r²SCAN gives the (10-13) facet of BaPtSb (P6_3/mmc, hexagonal) a surface energy of 0.71 J/m².
In the lab, FeVO4 (P2/c) shows a bulk modulus of 174 GPa (high-pressure powder XRD). r²SCAN+U predicts that FeVO4 (Cmcm) has a bulk modulus of 101 GPa.